Simulation summary

* hexagonal Au₂CuSn₃ (P6₃/mmc, no. 194): PET-MAD-S 1.6 (machine-learned potential) ΔH_f -0.09 eV atom⁻¹
* CrN (I4/mmm): DFT (PBE) Debye temperature (elastic) 780.5 K
* monoclinic Co₃Sn₂O₈ (P2₁/c, no. 14): PBE+U calculated band gap on the k-point mesh, which may exceed the true gap (0 if below 0.1 eV) 0.00 eV
* rhombohedral Ga₄Al₃Sb₇ (R3m, no. 160): DFT (PBEsol) mean atomic volume 28.9 Å3/atom
* tetragonal Li₆O₂ClBr (P4/mmm, no. 123), +2.4% uniaxial strain parallel to [001]: MACE-MPA-0 (machine-learned potential) (remark: without LO-TO splitting) maximum zone-center phonon frequency (no LO-TO splitting) 514 cm⁻¹
* trigonal W₂Mo₂S₃Se₅ (P3m1, no. 156), -2% equibiaxial strain in (0001): GFN1-xTB (tight binding) mean atomic volume 17.9 Å3/atom
* trigonal SnVS₃Se (P3m1, no. 156), external pressure of 6 GPa: PBE+D3(BJ) average DOS within approximately ±0.2 eV of the Fermi level 0.448 states/eV per atom, spin polarisation in the vicinity of the Fermi level -45.81 %, largest single-site spin moment (m_max) 0.444 μB
* InSb (indium antimonide): DFT (r2SCAN) (remark: without LO-TO splitting) maximum zone-center phonon frequency (no LO-TO splitting) 174 cm⁻¹; vs experiment: highest zone-centre phonon 184.8 cm⁻¹
* tetragonal Pb₂ZrTiO₆ (PZT 50/50) (P4mm, no. 99): AM05 hole effective mass (harmonic mean over directions) 0.521 mₑ
* TlI (thallium iodide), two-dimensional crystal, +3% in-plane biaxial strain: DFT (PBE) VBM depth below vacuum 5.55 eV
* CuAu-ordered Ga₀.₅Al₀.₅N (P4̄m2, no. 115), -0.5% equibiaxial strain in (110): HSE06@PBE calculated minimum vertical band gap 3.973 eV
* rhombohedral Cd₂AsCl (R3m, no. 160): DFT (PBEsol) mean atomic volume 28.8 Å3/atom
* Pb2SnTiO6 (P4/mmm): DFT (PBE) m_e* 0.30 mₑ
* rhombohedral Hf₃Nb₂N₅ (R3̄m, no. 166), external pressure of 12 GPa: SCAN average DOS within approximately ±0.2 eV of the Fermi level 0.320 states/eV per atom
* La2YAl3O9 (P4/mmm): MACE-MPA-0 (machine-learned potential) mean atomic volume 10.8 Å3/atom
* tetragonal CuGaTi₂S₆ (P4/mmm, no. 123): HSE03 calculated electronic band gap 0.00 eV
* Mg2ZnO3 (P-6m2), -1% biaxial strain in the (0001) plane: DFT (r2SCAN) hole effective mass (harmonic mean over directions) 1.837 mₑ, strain energy per atom 1.930 meV per atom, average in-plane stress (tensile positive) -2.778 GPa
* trigonal Ga₂AlP₃ (P3m1, no. 156): HSE06@PBE calculated electronic band gap 2.19 eV
* YSc2N3 (P-3m1), +2% uniaxial strain along [0001], other dimensions held: PET-OMat-S+D3(BJ) (machine-learned potential) strain energy per atom 5.761 meV per atom, uniaxial stress (+ tensile, − compressive) 7.522 GPa
* rhombohedral InGa₂Al₂N₅ (R3m, no. 160), -2.4% equibiaxial strain in (112̄0): DFT (r2SCAN) hole effective mass (harmonic mean over directions) 0.718 mₑ, strain energy per atom 17.60 meV per atom, average in-plane stress (tensile positive) -9.921 GPa
* tetragonal Ba₂LaTi₃O₈ (P4/mmm, no. 123): PW91 average DOS within approximately ±0.4 eV of the Fermi level 0.337 states/eV per atom
* SnGe3Si2N8 (Pm), +1% biaxial strain in the (010) plane: DFT (PBE) mean atomic volume 12.8 Å3/atom
* monoclinic TiPtP₂Cl₂ (P2/m, no. 10), in the ZrPtP₂Cl₂ lattice: DFT (PBE) (remark: doubtful) average DOS within approximately ±0.2 eV of the Fermi level 0.307 states/eV per atom
* cubic tungsten trioxide, -3% uniaxial strain parallel to [110]: DFT (r2SCAN) lowest optical phonon frequency at Γ (imaginary shown as negative) -287.7 cm⁻¹
* tetragonal AgLi₃H₈N₄ (I4̄, no. 82), +3% equibiaxial strain in (001): DFT (PBEsol) calculated electronic band gap 1.73 eV
* monoclinic ordered Hf₀.₅Ti₀.₅O₂ (C2/m, no. 12): DFT (PBE) calculated electronic band gap 2.83 eV; vs experiment: Hf0.5Ti0.5O2 (orthorhombic, Pbcn): optical gap 3.42 eV (film, as deposited, indirect allowed transition, XPS Hf:Ti 0.48:0.52, optical absorption)
* TaAs (P63/mmc): SevenNet-l3i5 (machine-learned potential) arithmetic mean of the Voigt and Reuss shear moduli 77.48 GPa, E_VRH 202.2 GPa, total energy with respect to the I41md structure 43.97 meV per atom, Poisson's ratio (Voigt–Reuss–Hill average) 0.305, speed of sound (longitudinal, polycrystalline) 4.779 km s⁻¹, polycrystalline shear wave velocity 2.530 km s⁻¹
* GaTe (gallium telluride), two-dimensional crystal: HSE06@PBE VBM depth below vacuum 5.39 eV
* cubic FeAl (iron monoaluminide) (Pm3̄m, no. 221), -0.8% equibiaxial strain in (001): revPBE average DOS within approximately ±0.2 eV of the Fermi level 1.134 states/eV per atom, mean carrier speed at the Fermi energy 2.978 10⁵ m/s, spin polarisation in the vicinity of the Fermi level -77.36 %, largest single-site spin moment (m_max) 0.754 μB, strain energy per atom 1.249 meV per atom, average in-plane stress (tensile positive) -1.907 GPa; vs experiment: unstrained FeAl (Pm-3m): ordered moment 0 μB (for Fe)
* tetragonal ordered Mg₀.₅Zn₀.₅O (P4/mmm, no. 123), uniaxial [100] strain of +2%, laterally clamped: DFT (LDA) lowest optical phonon frequency at Γ (imaginary shown as negative) 178.9 cm⁻¹, average high-frequency dielectric constant 4.200
* tetragonal CaTl₂Si₂ (P4mm, no. 99), +1% equibiaxial strain in (110): SevenNet-0 (machine-learned potential) strain energy per atom 1.013 meV per atom, average in-plane stress (tensile positive) 0.534 GPa
* tetragonal BaCaGe₂O₆ (P4/mmm, no. 123): MACE-MPA-0 (machine-learned potential) ΔH_f -2.26 eV atom⁻¹